Calculated properties

AgCd2AlO4 (I-42m) was studied in DFT-r2SCAN, where its formation enthalpy equals -1.63 eV atom⁻¹.
Within the study of a defect (r2SCAN+rVV10, against HSE06's band edges), Cr substituting for Ga in Ga₄SnSb₂Se (I4̄2m) is found to have a formation energy of the defect with the Fermi level at mid-gap, under growth conditions that favour it of 1.69 eV.
Within r2SCAN+D4, TaMoTe4 (Pmn21) is found to have a ρ_calc of 8.30 g/cm3, a decomposition energy ΔE_d (compound minus competing phases) of 8 meV/atom and a D(E_F) of 0.39 per eV per atom.
Within r2SCAN+rVV10, Ca3Ga2P4 (C2/c) is found to have a static relative permittivity ε_r screening a point charge of 17.6.
ordered Ba₀.₇₅Ca₀.₂₅TiO₃ (I4mm) was studied in r2SCAN+rVV10, where its magnetic moment per atom equals 0.00 Bohr magnetons per atom.
Ni₂Ta₉S₆ (P6̄2m) was studied in r2SCAN+rVV10, where its ρ_calc equals 10.78 g/cm3, its decomposition energy ΔE_d (compound minus competing phases) equals -18 meV/atom, its cohesive energy of the solid equals 6.93 eV atom⁻¹ and its D(E_F) equals 0.33 per eV per atom.
Within DFT-r2SCAN, Hg₇Cd₄ (P6̄m2) is found to have a ρ_calc of 11.45 g/cm3, a decomposition energy ΔE_d (compound minus competing phases) of 16 meV/atom, a cohesive energy of the solid of 0.67 eV atom⁻¹ and a D(E_F) of 0.29 per eV per atom.
Within r2SCAN+rVV10, strontianite (SrCO₃) is found to have a K_0 of 69 GPa. In experiments on it, the bulk modulus is 59 GPa (strontianite (aragonite type), single crystal, 298 K, adiabatic, aggregate from single-crystal stiffnesses, Brillouin spectroscopy).
Within r2SCAN+rVV10, Y₃ZrN₄ (R3̄m) is found to have a volume per atom of 13.8 Å³ per atom.
The (105) surface of CaRh2Ge2 (I4/mmm) was studied in DFT-r2SCAN, where its work function Φ equals 3.50 eV.
Within DFT-r2SCAN, YRu₂O₆ (P3̄1m) is found to have a volume per atom of 12.4 Å³ per atom.
orthorhombic MgGeN₂ (Pna2₁) (atoms: as cut, against: GaN) was studied in G₀W₀@r2SCAN, where its calculated fundamental band gap from G₀W₀ equals 4.63 eV. In experiments on MgGeN2 (Pna21), the band gap is 4.28 eV (film, optical transmittance).
Hf3SnO8 (P1) was studied in DFT-r2SCAN, where its self-trapping energy E_ST of a hole equals 0.61 eV and its depth of the hole polaron level equals 1.70 eV.
Within r2SCAN+rVV10, Mg3Hg12VSe16 (R3m) (remark: the magnetic order is undecided) is found to have a magnetic moment per atom of 0.00 Bohr magnetons per atom.
SrAgHg (Pnma) was studied in DFT-r2SCAN, where its ρ_calc equals 8.13 g/cm3, its decomposition energy ΔE_d (compound minus competing phases) equals -6 meV/atom, its cohesive energy of the solid equals 2.14 eV atom⁻¹ and its D(E_F) equals 0.61 per eV per atom.
Ca₁₀AlTi₈NbSi₁₀O₅₀(101) (P1̄) was studied in DFT-r2SCAN, where its E_surf equals 0.99 J/m^2.
Pb substituting for Bi in Bi₂ZrO₅ (Pnma) was studied in derived from HSE06, and from the study of a defect (r2SCAN, against HSE06's band edges), where its depth of the dopant acceptor level from the nearest band edge equals 0.38 eV.
ordered CuGa₀.₅Al₀.₅Se₂ (I4̄) was studied in TASK, where its calculated TASK lowest direct band gap minus fundamental band gap equals 0.00 eV.
FeSc₇W₁₂O₄₈ (P1) was studied in DFT-HSE06, where its calculated energy gap equals 4.37 eV.
Within r2SCAN+U, angelellite (Fe4O3(AsO4)2) (P-1) is found to have a ρ_calc of 4.77 g/cm3 and a decomposition energy ΔE_d (compound minus competing phases) of -2 meV/atom. As measured, it has a density of 4.862 g/cm³ (angelellite, X-ray density from cell).
Y₃Ni₆Ge₂ (Im3̄m) was studied in DFT-r2SCAN, where its volume per atom equals 15.5 Å³ per atom.
Within DFT-r2SCAN, CsPdAs (P2₁/c) is found to have a K_0 of 27 GPa.
ZrGe(010) (Cmcm) was studied in DFT-r2SCAN, where its non-dissociative H₂ adsorption energy with the r2SCAN functional equals -0.31 eV.
Within DFT-r2SCAN, a neutral vacant N site in NaTa₃N₅ (Cmcm) (N-rich limit) is found to have a ΔE_f of 2.57 eV.
TaW2 (Fmmm) was studied in DFT-r2SCAN, where its magnetic moment per atom equals 0.00 Bohr magnetons per atom.
Within DFT-HSE06, CaTeF₆ (Fm3̄m) is found to have a calculated energy gap of 5.75 eV.
Within DFT-r2SCAN, Zr₁₂Si₃O₂₈(PO₄)F (P1) (ISPIN = 1) is found to have a ρ_calc of 5.54 g/cm3 and a cohesive energy of the solid of 7.07 eV atom⁻¹.
Ra₅Ta₄O₁₅(0001) (P3̄m1) was studied in DFT-r2SCAN, where its E_surf equals 0.58 J/m^2.
Within RPBE, CaAg(010) (Cmcm) is found to have a hydrogen adsorption energy calculated with the RPBE functional of -0.15 eV, an OH adsorption energy using the revised PBE functional of Hammer, Hansen and Nørskov of -1.65 eV and an E_ads(H) − E_ads(OH) (RPBE) of 1.51 eV.
Pd₃PtSe₄ (P4₂/m) was studied in DFT-r2SCAN, where its shear modulus of elasticity equals 28 GPa and its Young's modulus equals 78 GPa.
Within RPBE, HfZr3 (P6/mmm) (slab: large) is found to have an E_ads(H) − E_ads(OH) (RPBE) of 1.19 eV.
Within HSE06+D3, Cd4TeSe2S (I-42m) is found to have a volume per atom of 28.2 Å³ per atom.